Simulation summary

## La2AgAuO4 (space group P-1), 1 + 1 superlattice
HSE06 results
E_f: -2.29 eV atom⁻¹

## monoclinic Ag4Si2TeSSe4 (space group Cm), (1,1) superlattice
mBEEF results
theoretical electronic band gap: 1.29 eV

## cubic LiNbFeSn (space group F-43m)
r²SCAN results
volume per atom: 14.3 A^3/atom

## trigonal Ti2MgZnGa2 (space group P-3m1), (2,2) superlattice
r²SCAN results
volume per atom: 16.0 A^3/atom

## BSe, sheet, two layers, turned 180°, Se over a hollow
r²SCAN+rVV10 results
CBM depth below vacuum: 3.03 eV

## trigonal CaSn2Se3 (space group P-3m1)
r²SCAN results
volume per atom: 27.3 A^3/atom

## monoclinic Sr2La2CoRh (space group C2/m), (2,2) superlattice
r²SCAN results
volume per atom: 32.6 A^3/atom

## monoclinic Zr2Ta2Pt4SiGe3 (space group Pm), (1,1) superlattice
r²SCAN results
volume per atom: 16.3 A^3/atom

## hexagonal Ir2SnPb (space group P-6m2)
SCAN+rVV10 results
E_f: 0.04 eV atom⁻¹

## Hf2MnIr (space group Fm-3m)
SevenNet-0 (machine-learned potential) results
E_f: -0.65 eV atom⁻¹

## monoclinic Ag2Au2SnGeO4 (space group C2), (1,1) superlattice
SevenNet-l3i5 (machine-learned potential) results
bulk modulus B: 55 GPa

## SrLiCuO2 (space group Imma), 1 + 1 superlattice
vdW-DF2 results
electron effective mass: 0.78 mₑ

## trigonal FeCoRuGe (space group P3m1), (3,3) superlattice
PET-OMat-S (machine-learned potential) results
bulk modulus B: 195 GPa

## CoNiAu2Cu2In2 (space group P-4m2), 1 + 1 superlattice
HSE06 results
remark: not the ground state; doubtful: it includes the strain energy of another functional's geometry
E_f: -0.13 eV atom⁻¹

## monoclinic VPdIr4 (space group C2/m)
GGA-PBEsol results
E_f: -0.16 eV atom⁻¹

## rhombohedral TiVN2 (space group R-3m), (1,1) superlattice
r²SCAN results
D_calc: 5.800 g/cm3
mean nearest-neighbour distance: 2.083 Å
a: 2.955 Å
unit-cell parameter c: 14.40 Å
mean Ti–neighbor distance (6 nearest neighbors): 2.092 Å
mean V–neighbor distance (6 nearest neighbors): 2.080 Å

## tetragonal Os4Al (space group I4/m)
GGA-PBEsol results
E_f: 0.09 eV atom⁻¹

## triclinic CoPdPt6Si2Ge2 (space group P1), (2,2) superlattice
HSE06 results
volume per atom: 14.5 A^3/atom

## Zr3SiB (space group Cmcm)
r²SCAN results
theoretical electronic band gap: 0.00 eV

## cubic trivanadium silicide
GGA-PBEsol results
E_f: -0.52 eV atom⁻¹
experiment: formation enthalpy -186 kJ/mol

## monoclinic KZrO3 (space group C2/m)
GGA-PBEsol results
volume per atom: 14.3 A^3/atom

## tetragonal MnFeNi4Si2 (space group P4/mmm)
MACE-MPA-0 (machine-learned potential) results
Hill-averaged shear modulus GH: 69.23 GPa
polycrystalline Young's modulus (Hill): 184.5 GPa
elastic stiffness constant C11: 214.5 GPa
elastic stiffness constant C12: 147.0 GPa
elastic stiffness constant C13: 170.4 GPa
elastic stiffness constant C33: 279.6 GPa

## tetragonal Al2SnBi2 (space group I4/mmm)
PET-OMAD-S (machine-learned potential) results
Hill-averaged shear modulus GH: 10.64 GPa
polycrystalline Young's modulus (Hill): 29.99 GPa
elastic stiffness constant C11: 63.40 GPa
elastic stiffness constant C12: 49.17 GPa
elastic stiffness constant C13: 49.41 GPa
elastic stiffness constant C33: 68.94 GPa

## tetragonal Ti2CrCo (space group P4/mmm)
WC results
mean density of states in a window of roughly ±0.4 eV centred on EF: 0.967 states/eV per atom

## orthorhombic CoNiPt2 (space group Pmmm), (3,3) superlattice
r²SCAN results
mean density of states in a window of roughly ±0.4 eV centred on EF: 0.953 states/eV per atom
spin polarization around the Fermi energy: -59.21 %
maximum local spin moment: 2.132 Bohr magnetons

## trigonal CoPdMnNi (space group P3m1), (3,3) superlattice
GGA-PBEsol results
remark: doubtful
net magnetic moment μ: 0.58 Bohr magnetons per atom

## HfZrNi2Au2Si4 (space group P-4m2), 1 + 1 superlattice
PET-OMat-S (machine-learned potential) results
volume per atom: 15.4 A^3/atom

## orthorhombic BaCoRhAsP (space group C222), (1,1) superlattice
PET-OMat-S (machine-learned potential) results
volume per atom: 20.1 A^3/atom

## monoclinic Al2Si2SbP (space group Pm), (1,1) superlattice
r²SCAN results
E_f: -0.20 eV atom⁻¹

## hexagonal KBaSb (space group P6_3/mmc)
HSEsol results
volume per atom: 37.6 A^3/atom

## TaPt3 (space group P-6m2)
HSE06 results
mean density of states in a window of roughly ±0.4 eV centred on EF: 0.429 states/eV per atom

## orthorhombic Ca2Pt2Al (space group Immm)
r²SCAN-L results
remark: doubtful: it includes the strain energy of another functional's geometry
E_f: -1.03 eV atom⁻¹